First-principles data

TaNb2Cu2Al7 (Cm) | DFT (PBEsol) | formation energy per atom: -0.23 eV/atom
Hf6ZrTiAs2 (P4/mmm) | r²SCAN+D3(BJ) | density of states within about 0.2 eV of the Fermi energy: 0.808 states/eV per atom
Bi1 I6 In1 Na2 (No. 146), -1% biaxial strain in the (0001) plane | DFT (PBEsol) (remark: doubtful) | effective mass of electrons: 0.50 m_e
TaNi<sub>2</sub>B<sub>4</sub> (Immm, No. 71), at 4.5 GPa | hybrid DFT (HSE06) | density of states within about 0.2 eV of the Fermi energy: 0.251 states/eV per atom
antifluorite Mg<sub>2</sub>C, +1% uniaxial strain along [111] | vdW-DF-cx | elastic strain energy: 0.497 meV atom⁻¹ | uniaxial stress (+ tensile, − compressive): 1.119 GPa
Si6S5 (C2/m) | DFT (PBEsol) | average Si-site bond length (5 nearest neighbors): 2.460 Å
hexagonal CdTe, +3.6% shear strain between [11-20] and [1-100] | DSH | theoretical energy gap: 1.61 eV; vs expt.: CdTe (P63mc): band gap = 1.47 eV (film, UV-Vis absorption)
Au3Ag4Cu2Sb3 (P3m1) | hybrid DFT (HSE06) | theoretical energy gap: 0.00 eV
SnPbCd<sub>2</sub>Br<sub>4</sub>I<sub>4</sub> (P-1, No. 2) | r²SCAN+rVV10 | distance from tin to the furthest atom in its first coordination sphere: 3.192 Å
Ta<sub>4</sub>Co<sub>7</sub>Ag (R-3m, No. 166), -2% uniaxial strain along [1-100] | HSEsol | density of states within about 0.4 eV of the Fermi energy: 0.549 states/eV per atom | degree of spin polarisation around E<sub>F</sub>: 12.94 % | largest local spin magnetic moment μ<sub>spin</sub>: 2.100 Bohr magnetons
CrPt (P4/mmm) | DFT (r2SCAN) | density of states within about 0.4 eV of the Fermi energy: 1.148 states/eV per atom | largest local spin magnetic moment μ<sub>spin</sub>: 3.098 Bohr magnetons; vs expt.: CrPt (CuAu (L1_0) type, P4/mmm): ordered moment = 2.24 μB (for Cr, 298 K, neutron diffraction)
MoWZr<sub>2</sub>S<sub>8</sub> (P3m1, No. 156) | r²SCAN-L (remark: doubtful: it includes the strain energy of another functional's geometry) | formation energy per atom: -1.15 eV/atom